Task: estimate the r2SCAN result for the (011) surface of Bi2InTaO7 (space group Imma) (remark: perhaps lowered by a distortion).
Answer: specific surface energy 0.78 J m⁻²

Q: What does HSE06 give for Mg$_{3}$Te$_{2}$Se (space group R-3m, No. 166)?
A: The calculated E$_{g}$ is 1.85 eV.

In the lab, MnAlGe (P4/nmm) shows an ordered moment of 1.4 μB (powder, for Mn, neutron diffraction) and a saturation magnetisation of 0.369 T (tetragonal, single crystal, 298 K, magnetization curves).
Q: What does r2SCAN give for C38-type manganese aluminum germanide?
A: The maximum on-site magnetic moment is 2.56 μ_B, the magnetization is 0.62 T and the lowest energy among non-FM spin configurations, referenced to FM is 25 meV per magnetic atom.

Task: estimate the r²SCAN+rVV10 result for K$_{3}$GdI$_{6}$ (space group C2, No. 5).
Answer: enthalpy of formation -1.63 eV per atom

Task: estimate the phonons alone in r²SCAN, at 300 K result for Pr2Ni3Ge5 (space group Ibam).
Answer: electron mean free path λ at 300 K (r2SCAN) 8.4 nm

Q: What does r2SCAN give for Ni2DyB2 (space group C2/c)?
A: The electrical resistivity of a square nanowire 8 nm wide at 300 K (r2SCAN, with any SOC correction) is 47.3 μΩ-cm, the Drude momentum relaxation time of electrons at 300 K in r2SCAN, with any spin-orbit coupling correction included is 9.1 fs, the phonon contribution to the resistivity at 77 K from Ziman's formula with the r2SCAN functional and any spin-orbit coupling (SOC) correction is 5.45 μΩ-cm, the plasma frequency (r2SCAN, with any SOC correction) is 3.51 eV, the temperature coefficient of the phonon-limited resistivity at 300 K (r2SCAN, with any spin-orbit correction) is 0.410 % per K and the maximum-to-minimum directional resistivity ratio is 2.11.

Task: estimate the isotropic Eliashberg theory in r²SCAN result for WNiB$_{2}$ (space group Amm2, No. 38).
Answer: isotropic Eliashberg T$_{c}$ (r2SCAN) 4.3 K

Task: estimate the Boltzmann equation in r²SCAN+rVV10 result for MgZn3Te4 (space group I-42m).
Answer: proportion of κ$_{L}$ due to wave-like phonon tunnelling at 300 K (Boltzmann equation, r2SCAN) 0.71 %, ratio of κ$_{L}$ in the most conductive direction to that in the least conductive at 300 K (Boltzmann transport, r²SCAN) 1.03, worst-direction phonon thermal conductivity k$_{ph}$ at 300 K (Boltzmann transport, r2SCAN) 12.75 W/mK, r2SCAN BTE mode-averaged phonon linewidth normalized by frequency at 300 K 1.03 % and average κ$_{L}$ at 300 K (BTE, r2SCAN) 13.02 W/mK

Task: estimate the HSE06 result for BeP2 (space group C2/c).
Answer: calculated E$_{g}$ 1.55 eV

Q: What does r2SCAN give for SrW$_{4}$O$_{12}$ (space group Im-3m, No. 229)?
A: The average volume per atom is 13.3 Å3/atom.

Task: estimate the HSE06 result for cobalt phosphoselenide (CoPSe) (space group Pbca, No. 61).
Answer: HSE06 conduction-band complexity factor 1.4, m$_{e}$* (HSE06, lightest direction) 0.61 mₑ, HSE06 electron effective mass along the heaviest direction 2.04 mₑ, minimum vertical separation between the two lowest conduction bands near the CBM (HSE06) 0.16 eV, assured HSE06 conduction-band complexity factor 1.4 and assured electron density-of-states effective mass (HSE06) 1.34 mₑ

Q: What does r²SCAN+U give for Mg$_{2}$CrO$_{4}$ (space group Fd-3m, No. 227)?
A: The average volume per atom is 10.2 Å3/atom.

Task: estimate the r2SCAN result for the (211) surface of Cd4ZnTe5 (space group I-4).
Answer: specific surface energy 0.39 J m⁻²

Q: What does r2SCAN give for Hf$_{2}$CN (space group R-3m, No. 166)?
A: The width of the hyperbolic energy window is 0.00 eV, the C* value in CIELAB colour space is 33, the lightness in CIE L*a*b* colour space is 64, the CIELAB a* is 19, the CIELAB yellow-blue coordinate b* is 27 and the plasma energy (minimum over polarisation directions) is 6.67 eV.

Task: estimate the r2SCAN result for Sc$_{3}$RuC$_{4}$ (112) (space group Immm, No. 71).
Answer: specific surface energy 1.69 J m⁻²

Q: What does r²SCAN+rVV10 give for AgIn2AsTe2 (space group Cc)?
A: The enthalpy of formation is -0.30 eV per atom.

Task: estimate the r2SCAN result for LiBa$_{3}$N (space group C2/m, No. 12).
Answer: theoretical density 3.58 g/cm3, decomposition energy ΔE$_{d}$ (compound minus competing phases) -26 meV per atom, cohesive energy 2.88 eV per atom and Fermi-level density of states 0.78 per eV per atom

Q: What does r2SCAN give for La$_{5}$Ge$_{5}$Si$_{2}$ (space group C2/m, No. 12)?
A: The theoretical density is 6.15 g/cm3, the decomposition energy ΔE$_{d}$ (compound minus competing phases) is 39 meV per atom, the cohesive energy is 4.86 eV per atom and the Fermi-level density of states is 0.44 per eV per atom.

Q: What does r²SCAN+rVV10 give for Na$_{2}$SiOS$_{2}$ (110) (space group Cmc2$_{1}$, No. 36)?
A: The specific surface energy is 0.37 J m⁻².

Q: What does r²SCAN+rVV10 give for the (01-1) surface of SrWN3 (space group P1) (remark: may be polar)?
A: The specific surface energy is 1.43 J m⁻².

Q: What does r2SCAN give for Pb$_{3}$O$_{2}$Se (110) (space group Cmcm, No. 63)?
A: The specific surface energy is 0.10 J m⁻².

Task: estimate the ensemble Monte Carlo (on r²SCAN's valleys corrected by HSE06, with an input set by hand) result for wurtz-stannite copper zinc silicon sulfide (bands: hse06, direction: fastest, kelvin: 300, field: 100, length: 50, height: 0.1) (remark: with an input chosen by hand).
Answer: electron peak velocity v$_{peak}$ 1.14 10⁷ cm/s, applied field needed to bring electrons to 90% of their highest drift velocity 60 kV/cm, electron drift velocity reduction from E$_{peak}$ to 2E_peak 9 %, v$_{drift}$ (electrons, F = 100 kV/cm) 1.11 10⁷ cm/s, average carrier energy for electrons under a 100 kV/cm applied field 0.181 eV and electron ⟨v⟩ over the first 50 nm travelled at F = 100 kV/cm 1.30 10⁷ cm/s

Task: estimate the G0W0 from r²SCAN (with r²SCAN's spin-orbit coupling added) result for Sc$_{2}$SnTe$_{4}$ (space group C2/m, No. 12).
Answer: calculated lowest direct G₀W₀ quasiparticle gap including SOC 1.54 eV and calculated offset of the smallest direct gap above the band gap in G0W0 with SOC 0.09 eV

Q: What does r²SCAN+rVV10 give for KSnO$_{2}$ (space group P-1, No. 2)?
A: The CB to CB+1 separation ΔE at the CBM k-point is 0.28 eV, the smallest energy separation to the next band among states near the valence band maximum is 0.31 eV, the effective hole mass m$_{h}$* along the direction of smallest mass is 1.27 mₑ, the largest principal effective mass of holes is 18.61 mₑ, the energy separation between the VBM and the opposite-spin valence band edge is 0.00 eV and the energy separation to the next band at the valence band maximum is 0.48 eV.

Task: estimate the r2SCAN result for CdSnGeAsP (space group P1, No. 1).
Answer: EPC constant λ at a p-type doping level of 0.1 holes/atom (r2SCAN) 0.31, Allen–Dynes log-average phonon frequency (0.1 holes/atom, r2SCAN) 11.2 meV, anisotropic T$_{c}$ at a doping of 0.1 holes per atom (r2SCAN) 0.0 K and r2SCAN T$_{c}$ for p-type doping of 0.1 holes per atom 0.0 K

Task: estimate the r2SCAN result for Nb$_{2}$Ru$_{6}$B (space group Fm-3m, No. 225).
Answer: electrical resistivity at 300 K 18.4 μΩ-cm

Q: What does Boltzmann equation in r²SCAN give for Bi$_{2}$FeO$_{6}$ (space group P-1, No. 2) (temperature: 300)?
A: The mean relative phonon linewidth at 300 K (r2SCAN) is 3.3 % and the proportion of κ$_{L}$ due to wave-like phonon tunnelling at 300 K (Boltzmann equation, r2SCAN) is 12.85 %.

Q: What does r2SCAN give for the (210) surface of Nb8Tc (space group I4/mmm)?
A: The specific surface energy is 2.58 J m⁻².

Q: What does Boltzmann equation in PET-OMat, on a structure that the potential relaxed and DFT didn't give for Cd$_{2}$Mn$_{3}$O$_{8}$ (space group C2/m, No. 12) (temperature: 300)?
A: The MLIP-predicted mean relative line width of the phonon modes at 300 K from the Peierls-Boltzmann equation is 1.30 %, the relative coherence contribution to the lattice thermal conductivity at 300 K (BTE, machine-learned potential) is 4.00 %, the four-phonon scattering rate normalized to the total rate for heat-carrying phonons at 300 K (BTE with MLP force constants) is 5.0 % and the phonon mean free path at 50% cumulative lattice thermal conductivity at 300 K (BTE, machine-learning potential) is 45.1 nm.

Q: What does AMSET without the carriers' screening of phonons (r²SCAN's bands fitted to HSE06's, with spin-orbit coupling) give for Cd$_{3}$Se$_{2}$S (space group Cc, No. 9)?
A: The relative contribution of polar optical phonons to electron scattering in the pure crystal at 600 K is 97 %, the thermoelectric power factor (PF) anisotropy ratio, best/worst axis, with electron doping optimised for the best axis (AMSET, T = 600 K) is 1.0, the AMSET-calculated best-axis power factor (PF) at 600 K, maximized over electron concentration is 3.6 μW/(cm K²), the electron conductivity σ$_{n}$ at 600 K (10¹⁹ electrons/cm³, AMSET) is 157 S/cm and the μ$_{n}$ from AMSET at 600 K and 10¹⁹ electrons/cm³ is 98 cm²/Vs.

Q: What does r2SCAN give for the (010) surface of BaZn2O3 (space group Cmc21)?
A: The VBM depth below vacuum is 4.74 eV.

Task: estimate the HSE06 result for ErTeI (space group Pmmn, No. 59) (remark: 4f levels left out).
Answer: calculated E$_{g}$ 1.99 eV